Calculated properties

Within HSE12s, Sn₃FeRe₂ [Cmmm] (at the lattice parameters of Mn₂FeSn₃) is found to have a density of states within about 0.2 eV of the Fermi level of 0.414 states/eV per atom, a spin polarisation near the Fermi level of 8.61 % and a largest spin moment on one atom of 3.476 μB.
Within PBEsol, Au [Fm-3m] (+3% biaxial strain in the (111) plane, other dimensions held) is found to have a density of states within about 0.2 eV of the Fermi level of 0.295 states/eV per atom, a mean Fermi velocity of 13.14 10⁵ m/s, a Drude plasma energy (mean over directions) of 8.668 eV, a Drude plasma energy (in the basal plane) of 8.641 eV, a Drude plasma energy (along c) of 8.721 eV and a resistivity times mean free path, ρλ (mean over directions) of 8.700 10⁻¹⁶ Ω m². Measurements on unstrained Au (Fm-3m) find a plasma energy of 9.03 eV (Drude fit by eye to infrared optical constants), a plasma energy of 9.03 eV and a plasma energy of 9.01 eV (unscreened Drude value).
Within LDA, WZrS₄ [P6̄m2] is found to have a density of states within about 0.2 eV of the Fermi level of 0.308 states/eV per atom.
Within LAK, NbW₃C₂N₂ [Pmm2] (at the lattice parameters of Ta₃NbC₂N₂) is found to have a density of states within about 0.2 eV of the Fermi level of 0.283 states/eV per atom.
Ga₂PtRh₃ [P2/m] ((001) biaxial strain, ε = +3%) was studied in WC, where its density of states within about 0.2 eV of the Fermi level equals 0.751 states/eV per atom.
ordered V₂CS₀.₅Se₀.₅ [P6̄m2] was studied in r2SCAN, where its density of states within about 0.2 eV of the Fermi level equals 0.629 states/eV per atom.
Al₃Ni₂La [P6/mmm] was studied in HSE12s, where its density of states within about 0.2 eV of the Fermi level equals 0.488 states/eV per atom.
Within HSE12s, Nb2PdSi2 [Immm] (+1.5% uniaxial strain along [100]) is found to have a density of states within about 0.2 eV of the Fermi level of 0.217 states/eV per atom, an energy relative to the unstrained cell of 2.591 meV/atom and a uniaxial stress, positive in tension of 3.672 GPa.